Calculated properties

ordered BaZnGe0.5Sn0.5 (space group P-6m2, no. 187) was studied in WC, where its volume equals 28.6 Å³ per atom. Within r2SCAN meta-GGA, ordered Hf0.5Zr0.5Ge (space group Pm, no. 6) is found to have a volume of 18.4 Å³ per atom. KLi2AsS4 (space group I-42m, no. 121) was studied in PET-MAD-S 1.6 (machine-learned potential), where its volume equals 22.4 Å³ per atom. GeSiC2 (space group R3m) (at 5 GPa) was studied in GGA-PBEsol, where its volume equals 11.3 Å³ per atom. ordered Na0.5Li0.5BeBi (space group P-3m1, no. 164) was studied in r2SCAN meta-GGA, where its volume equals 21.2 Å³ per atom. Within DFT-LDA, B2PAs (space group I-42d, no. 122) is found to have a volume of 12.3 Å³ per atom. Within PET-OMAD-S (machine-learned potential), Au5In (space group P4/mmm, no. 123) is found to have a volume of 17.8 Å³ per atom. Pb4SnSe2Te3 (space group R3m, no. 160) ((0001) plane strained biaxially by -3%) was studied in GFN1-xTB (tight binding), where its volume equals 27.0 Å³ per atom. Ti3NbC2N2 (space group Cmmm, no. 65) was studied in GFN1-xTB (tight binding), where its volume equals 9.0 Å³ per atom. RbKAuAs (space group Ama2, no. 40) was studied in OFR2, where its volume equals 30.2 Å³ per atom. TaRh2 (space group P21/m) was studied in r2SCAN-L, where its volume equals 15.3 Å³ per atom. Within HSE06 hybrid DFT, MoV (space group Pm-3m, no. 221) is found to have a volume of 14.1 Å³ per atom. Within GGA-PBEsol, ordered Si0.5Ge0.5 (space group R-3m, no. 166) ((11-20) plane strained biaxially by +1%) is found to have a volume of 21.7 Å³ per atom. Sr2Fe2OS2Cl2 (space group I4/mmm) (-1% uniaxial strain along [001]) was studied in GGA-PBEsol, where its volume equals 18.4 Å³ per atom. Ba4Ga3Si5 (space group P3m1, no. 156) was studied in PET-OMat-S (machine-learned potential), where its volume equals 26.7 Å³ per atom. Within GGA-PBEsol, NbRh (space group P4/mmm, no. 123) ((100) plane strained biaxially by +0.8%) is found to have a volume of 15.5 Å³ per atom. When unstrained NbRh (P4/mmm) is measured, the volume is 15.38 Å³/atom (diffraction).